Task: estimate the MS-B86bl result for PdCo3GeSi3 (space group R3) (at 20 GPa).
Answer: average DOS within approximately ±0.2 eV of the Fermi level 0.402 states/eV per atom

Q: What does GGA-PBEsol give for Fe5Co6In (space group No. 71) (-0.8% biaxial strain in the (001) plane)?
A: The longest center-to-vertex distance in the Fe coordination polyhedron is 2.853 Å and the out-of-plane strain ε_⊥ for the (001) orientation is 0.594 %.

Q: What does r2SCAN+D3(BJ) give for W2SnS6 (space group No. 156) (-1% biaxial strain in the (0001) plane)?
A: The elastic strain energy is 3.551 meV/atom and the mean in-plane normal stress in the tension-positive convention is -2.901 GPa.

Q: What does PET-OMat-S (machine-learned potential) give for Eu2CuAu3Pb4 (space group No. 21) (remark: doubtful: it relaxed to a cell whose proportions differ from the given one's by over 8%)?
A: The softest optical mode frequency at q = 0 (negative if unstable) is -46.01 cm-1.

Q: What does r2SCAN0 give for ZnSiSbAs (space group No. 24)?
A: The calculated E_g (direct) is 1.858 eV.

Q: What does OFR2 give for ScTi2As (space group No. 63) (on the lattice of ScZr2As)?
A: The average DOS within approximately ±0.2 eV of the Fermi level is 1.280 states/eV per atom.

Task: estimate the GGA-PBEsol result for YTa7O19 (space group No. 188) (+1.5% biaxial strain in the (0001) plane, other dimensions held).
Answer: softest optical mode frequency at q = 0 (negative if unstable) 40.47 cm-1, ⟨ε_∞⟩ 5.579, mean long-wavelength refractive index 2.362 and birefringence (n_e − n_o) 0.055

Q: What does PET-MAD-S 1.6 (machine-learned potential) give for Rb2AgLaCl6 (space group No. 225) (+1.5% biaxial strain in the (110) plane, other dimensions held)?
A: The elastic strain energy is 1.840 meV/atom and the mean in-plane normal stress in the tension-positive convention is 0.591 GPa.

Task: estimate the HSE result for InGa6P7 (space group No. 119) (-1% biaxial strain in the (110) plane).
Answer: volume 20.8 Å³ per atom

Q: What does PET-OMat-S+D3(BJ) (machine-learned potential) give for BiAlCl6 (space group R-3)?
A: The bulk modulus K is 32 GPa.

Task: estimate the GGA-PBEsol result for Cs2NaFeBr6 (space group No. 225) (remark: not the ground state).
Answer: total magnetic moment per atom 0.50 μ_B/atom

Q: What does HSE give for RbY2TlSe4 (space group No. 187) (+1% biaxial strain in the (11-20) plane)?
A: The unit-cell parameter a is 4.212 Å, the lattice constant c is 15.90 Å, the density is 5.369 g/cm³, the ⟨d_NN⟩ is 3.014 Å, the distance from selenium to the closest atom in its first coordination shell is 2.882 Å and the longest center-to-vertex distance in the Se coordination polyhedron is 2.898 Å.

Q: What does MACE-MPA-0 (machine-learned potential) give for NbV4Rh5 (space group No. 123) (remark: without LO-TO splitting)?
A: The highest optical phonon frequency at Γ is 253 cm-1.

Q: What does r²SCAN give for SnPb2Si13 (space group No. 111)?
A: The unit-cell parameter a is 5.664 Å, the lattice constant c is 11.42 Å, the density is 4.070 g/cm³, the ⟨d_NN⟩ is 2.421 Å, the distance from lead to the closest atom in its first coordination shell is 2.586 Å and the longest center-to-vertex distance in the Pb coordination polyhedron is 2.602 Å.

Task: estimate the MACE-MPA-0 (machine-learned potential) result for Hf3Ni4Zn2 (space group C2/m).
Answer: softest optical mode frequency at q = 0 (negative if unstable) 44.92 cm-1

Q: What does optPBE-vdW give for NaAlTe2 (space group I-42d)?
A: The Θ_D (elastic) is 146.8 K.

Q: What does r²SCAN give for NiTiO3 (space group No. 148)?
A: The total magnetic moment per atom is 0.40 μ_B/atom.

Task: estimate the GGA-PBEsol result for GaAlAs2 (space group P3m1).
Answer: volume 22.7 Å³ per atom

Q: What does GGA-PBEsol give for Pd2Ni (space group No. 139) (spins alternating (101) planes)?
A: The total magnetic moment per atom is 0.00 μ_B/atom.

Task: estimate the GGA-PBEsol result for Hf4InC3 (space group No. 194).
Answer: volume 14.7 Å³ per atom

Q: What does GGA-PBEsol give for CoAg5Al (space group I4mm)?
A: The volume is 15.5 Å³ per atom.

Q: What does PBE0-1/3 give for SrBiFeNbO6 (space group No. 146) (-2.25% biaxial strain in the (0001) plane, other dimensions held)?
A: The largest atomic spin magnetic moment is 3.685 Bohr magnetons.

Experimentally, unstrained CdS (wurtzite, P63mc) has an electron mass of 0.204 m_e (300 K).
Q: What does LDA give for CdS (space group No. 160) (+1.5% uniaxial strain along [1-100])?
A: The electron band mass is 0.12 m_e.

Task: estimate the GGA-PBEsol result for NdAlSi2 (space group P-3m1) (+0.8% biaxial strain in the (0001) plane).
Answer: volume 20.2 Å³ per atom

Q: What does OFR2 give for Ca2MnO3 (space group No. 71) (+3.6% uniaxial strain along [010])?
A: The total magnetic moment per atom is 0.00 μ_B/atom.

As measured, MgCu2O3 (Pmmn) has a volume of 9.94 Å³/atom (diffraction).
Q: What does r²SCAN give for MgCu2O3 (space group No. 65)?
A: The volume is 10.3 Å³ per atom.

Task: estimate the HSE result for W2Ru5Ni (space group No. 38) (+1% biaxial strain in the (001) plane).
Answer: average DOS within approximately ±0.2 eV of the Fermi level 0.432 states/eV per atom

Q: What does OFR2 give for LuPt5As (space group No. 123)?
A: The volume is 16.5 Å³ per atom.

As measured, C10H14O4Pt (P-1) has a = 5.724, b = 7.075, c = 7.942 Å (single crystal, 200 K, single-crystal X-ray diffraction, on the paper's own axes).
Task: estimate the r2SCAN+D3(BJ) result for C10H14O4Pt (space group No. 2) (at 2 GPa).
Answer: lattice constant c 7.691 Å, density 2.756 g/cm³, ⟨d_NN⟩ 1.171 Å, distance from platinum to the closest atom in its first coordination shell 1.980 Å, longest center-to-vertex distance in the Pt coordination polyhedron 1.983 Å and volume strain ε_V -10.34 %

Q: What does HSE give for HgPt5Pd2 (space group I4/mmm)?
A: The volume is 15.6 Å³ per atom.

Q: What does HSE give for SrRhO6Cl (space group No. 149) (remark: doubtful: two programs disagree under PBEsol)?
A: The density is 4.833 g/cm³, the ⟨d_NN⟩ is 1.802 Å, the unit-cell parameter a is 4.905 Å and the average nearest-neighbor distance at the 6-coordinate Cl site is 1.677 Å.

Q: What does PET-OMat-S (machine-learned potential) give for MoCo4Ga3 (space group No. 123)?
A: The E_f is -0.20 eV atom⁻¹.